Compound & Symmetry & Functional & Result & experiment \\
\hline
Mn$_{2}$Sb$_{2}$O$_{7}$ (manganese pyroantimonate) & P3$_{1}$ & r²SCAN+U & density 5.86 g/cm³; energy above competing phases 19 meV/atom & - \\
V$_{2}$O$_{5}$ (vanadium pentoxide) & P4/n & r²SCAN & highest vibration at Γ, without the longitudinal shift 1032 cm⁻¹; strongest Raman line between 120 and 400 cm⁻¹ 353 cm⁻¹; scattering efficiency of the strongest Raman line between 120 and 400 cm⁻¹ 1104.3 10⁻⁹ per cm and steradian; share of the strongest Raman line between 120 and 400 cm⁻¹ in the spectrum's area 14 %; scattering efficiency of all the Raman lines between 120 and 400 cm⁻¹, longitudinal ones aside 2285.9 10⁻⁹ per cm and steradian & V2O5 (layered V2O5 (PDF 41-1426), Pmmn): highest zone-centre phonon 996 cm⁻¹ (powder, operando Raman spectroscopy) \\